{"formula": "amorphous In-Ga-Zn oxide (In:Ga:Zn = 1:1:2)", "case": "In atom (bonded to 5 O and 1 H; to 6 O without the defect; 1.91 Å from the defect) at an O vacancy holding one H (charge -1; as H on metal; the missing O was bonded to 2 In and 2 Zn; nearest metals Zn at 1.9 Å, In at 2.1 Å, Zn at 2.7 Å, In at 3.0 Å and Ga at 3.2 Å)", "xc": "HSE06 on r2SCAN geometries", "remark": "such values missed their lab check, which had only other elements; a learned potential made the glass; metals trap two of the electrons, and in HSE06 such forms are almost never as stable as charge +1", "C_Q(¹¹⁵In) [MHz]": -186}
{"formula": "bare WC(0001), ending in W", "case": "ordered monolayer of the thiol C10H5F17S (R-SH → RS* + ½ H2, R = 1H,1H,2H,2H-perfluorodecyl), 3.42 molecules per nm², 1 per cell", "xc": "optB88-vdW on rev-vdW-DF2 geometries", "remark": "not checked against measurements; noisy by about 0.05 eV", "bare-substrate work function [eV]": 5.07}
{"formula": "chromium at the coincidence-lattice interface of ruthenium (0001) with the titanium-terminated (111) face of TiN", "case": "one solute atom per 1.01 nm², matched at 16:13 surface cells, rotated by 13.9°, TiN strained by 0.3% and 0.3%", "xc": "DFT-r2SCAN", "remark": "not checked against measurements; an idealized interface, with no sites tried inside the TiN; the conductor would break within itself first", "ΔE_seg (free surface) for a solute moving from a bulk Ru substitutional site onto the Ru fracture surface, negative if bound [eV]": -0.42}
{"formula": "orthorhombic iridium monosilicide", "sg": "Pnma", "case": "(001) surface, MnP-type structure, axes b < a < c, 18.8 Å slab, relaxed in the 1×1 cell, cut between atomic planes 0.79 Å apart, with Si outermost on both sides", "xc": "DFT-r2SCAN", "remark": "r2SCAN probably overstates the clean faces' magnetism", "work function [eV]": 4.89, "measured": "IrSi (Pnma): work function = 5.08 eV (photoemission in UHV)"}
{"formula": "lone Ta adatom at a square-microfaceted A step on Ni(111)", "xc": "RPBE", "remark": "the adatom is metastable, as it's lower once it enters or rearranges the surface", "energy at the lower step edge relative to the terrace [eV]": -1.318}
{"formula": "cubic aluminum", "sg": "Fm-3m", "case": "interstitial bromine diffusion, under 1 bar of Br2, as if the solution stayed dilute and no compound formed", "xc": "r2SCAN+rVV10 + harmonic transition-state theory on rescaled r2SCAN geometries and vibrations", "remark": "not checked against measurements; the small cell strains the interstitial, raising its energy; the small cell strains the saddle, raising its energy; the barrier differs much at the rougher settings that chose the path", "log10 P (permeability in atoms/m/s, T = 100 °C)": -51.0, "log10 P (permeability in atoms/m/s, T = 400 °C)": -20.2, "log10 P (permeability in atoms/m/s, T = 800 °C)": -5.9}
{"formula": "hexafluorobutadiene adsorbed on hydroxylated monoclinic HfO2(001), with 7.6 bridging OH per nm²", "case": "coverage 0.95 per nm², intact", "xc": "ωB97M-V//r2SCAN+rVV10", "remark": "not checked against measurements; at best metastable, as a reacted form is lower in r2SCAN+rVV10", "adsorption energy E_ads (negative = exothermic) [eV]": -0.85}
{"formula": "Zn(C2H5)2 adsorbed on the Ru(0001) surface precovered with 4.9 × 10^14 C2H5/cm²", "case": "1.02 nm² cell", "xc": "optB88-vdW//rev-vdW-DF2", "remark": "the same calculation in rev-vdW-DF2 missed its lab check on clean surfaces; an adsorbed state may be short-lived; the layer has a lower arrangement that the search missed; the search may have missed a lower arrangement of the layer", "E_ads (negative if bound) [eV]": -1.11}
{"formula": "isolated Ag adatom on Mo(211)", "xc": "transition-state theory on PBEsol with r2SCAN+rVV10's prefactor", "remark": "the same calculation in r2SCAN+rVV10 missed its lab check on barriers", "adatom hop rate per path along the second-easiest diffusion direction at 25 °C [s⁻¹]": 0.0012, "adatom hop rate per path along the second-easiest diffusion direction at 100 °C [s⁻¹]": 1.3, "adatom hop rate per path along the second-easiest diffusion direction at 250 °C [s⁻¹]": 3700, "adatom hop rate per path along the second-easiest diffusion direction at 400 °C [s⁻¹]": 310000}
{"formula": "amorphous InGaZnO4 with an areal OH density of 6.9 groups/nm²", "case": "reaction O-SiHCl2* + H2O → O-SiHCl(OH)* + HCl (co-reactant's ligand exchange; following O-H* + SiHCl3 → O-SiHCl2* + HCl; the grafted Si is bonded to one O of the surface), 1.16 nm² cell", "xc": "transition-state theory on rev-vdW-DF2//r2SCAN+rVV10", "remark": "r2SCAN+rVV10 missed its lab check on barriers; a higher saddle may lie on the way; a lower path may exist; one patch of a glass that a learned potential made", "common logarithm of the barrier-crossing frequency per free site, in s⁻¹, from the gas at 1 Torr and 100 °C": -6.0, "common logarithm of the barrier-crossing frequency per free site, in s⁻¹, from the gas at 1 Torr and 200 °C": -4.5, "common logarithm of the barrier-crossing frequency per free site, in s⁻¹, from the gas at 1 Torr and 300 °C": -3.6, "common logarithm of the barrier-crossing frequency per free site, in s⁻¹, from the gas at 1 Torr and 400 °C": -2.9, "log10 of the rate constant in s⁻¹ from the adsorbed state at 100 °C": -3.8, "log10 of the rate constant in s⁻¹ from the adsorbed state at 200 °C": -0.5}
{"formula": "freestanding Hf0.5Zr0.5O2 membrane with (100) faces and 6 cation layers, derived from the antipolar orthorhombic Pbca polymorph", "case": "indexed on a 10.0 × 5.2 × 5.1 Å cell, Hf and Zr in alternate planes, at -1.5% biaxial strain, bare", "xc": "LDA on r2SCAN+rVV10 geometries", "remark": "not checked against measurements; it may have no barrier to the lower form; only metastable", "surface energy σ (mean of both faces, relative to the equally strained crystal) [J/m^2]": 2.22, "E_rel (ref. bulk m-phase, P21/c, at zero strain) [meV per cation]": 619.3, "abs(E_vac(top face) − E_vac(bottom face)) [eV]": 0.39}
{"formula": "vapor-phase protolysis VOCl3 + (CH3)2NNH2 -> VO(CH3N(CH3)NH)Cl2 + HCl", "xc": "transition-state theory with Eckart tunneling on PBE0-D3(BJ)//ωB97X-D3(BJ)", "remark": "the same calculation in ωB97M-V missed its lab check on rates; overstated, as the saddle lies below the reactants", "log10 of the high-pressure-limit rate constant (cm³ molecule⁻¹ s⁻¹) at 100 °C": -13.8, "log10 of the high-pressure-limit rate constant (cm³ molecule⁻¹ s⁻¹) at 200 °C": -14.2, "log10 of the high-pressure-limit rate constant (cm³ molecule⁻¹ s⁻¹) at 300 °C": -14.4, "log10 of the high-pressure-limit rate constant (cm³ molecule⁻¹ s⁻¹) at 400 °C": -14.6}
{"formula": "monoclinic zirconium dioxide", "sg": "P21/c", "case": "Cl(O)-F(i) pair, charge +1, spin 1/2, on the O site with 3 Zr at a mean 2.09 Å, about C1 symmetry", "xc": "DFT-HSE06", "remark": "this charge is never the stable one", "total spin population on the Cl atoms [electrons]": 0.24, "total spin population on the F atoms [electrons]": 0.01, "total spin population on the O atoms [electrons]": 0.77, "total spin population on the Zr atoms [electrons]": -0.02}
{"formula": "cubic Al1 As8 Ga7", "sg": "F-43m", "case": "Zr(Ga), an ordered alloy, on the 24g site with 4 As neighbours at a mean 2.46 Å, with the pure elements as reservoirs", "xc": "rev-vdW-DF2 with HSE06 band edges", "remark": "not checked against measurements", "ΔHf (EF = E_VBM + Eg/2) [eV]": 0.73, "ground-state defect charge for EF − EV = Eg/2 [e]": 1}
{"formula": "near-interface V_Si in the ZrO2/SiO2/Si(001) gate stack", "case": "7.2 Å into the Si from interface 1, the upper (001) face of Si against SiO2, at a site bonded to 4 Si", "xc": "DFT-r2SCAN", "remark": "one site in one model; a nearby site is lower; a lower state of another sort isn't counted; the same calculation in HSE06 missed its lab check", "+1/0 CTL with respect to the VBM of Si [eV]": 0.09}
{"formula": "reaction Ir(MeCp)(chd)* → Ir(chd)* + (MeCp)* on Ir(211) precovered with 1.6 (MeCp) per nm²", "case": "1.82 nm² cell, chd: 1,3-cyclohexadiene", "xc": "r2SCAN+rVV10//rev-vdW-DF2", "remark": "the same calculation in rev-vdW-DF2 missed its lab check on clean surfaces' barriers; an adsorbate's ring lies on the surface, and has nearly left its metal", "Ea from the adsorbed reactant [eV]": 0.62}